Compound	Symmetry	System	Functional	Atomic volume [Å3/atom]	lab value
KLaS$_2$ (potassium lanthanum sulfide)	R-3m	-1.5% [1-100] uniaxial strain	PET-OMat-S (machine-learned potential)	29.2	unstrained KLaS2 (R-3m): volume = 28.79 Å³/atom (300 K, diffraction)
GeScSbSe	P3m1	-	rVV10	30.8	-
hexagonal diamond silicon	-	-0.5% [0001] uniaxial strain	HSE12	19.9	unstrained Si (Fd-3m): volume = 20.02 Å³/atom (diffraction)
PbSnNi$_6$	Cmmm	-	TM	12.8	-
Ca$_2$N$_2$S	C2/c	-	PET-MAD-S 1.6 (machine-learned potential)	17.6	-
Al$_6$PdCa	P4/mmm	biaxially strained by -1.6% in the (001) plane	PBEsol	18.8	-
Pb$_2$PtCaO$_6$	Cmmm	+4.5% [100] uniaxial strain	r2SCAN	14.4	-
AlInPSb	P-4m2	-	r2SCAN	27.3	-
B$_3$N$_2$P	Imm2	-	SCAN+rVV10	7.7	-
GaAg$_2$BSSe$_3$	P1	biaxially strained by +2% in the (001) plane	MACE-MPA-0 (machine-learned potential)	22.0	-
Pb$_4$SiGe$_3$	P3m1	-	r2SCAN	31.3	-
Cu$_2$PtNiSr$_4$P$_4$	Imm2	-	PBEsol	20.2	-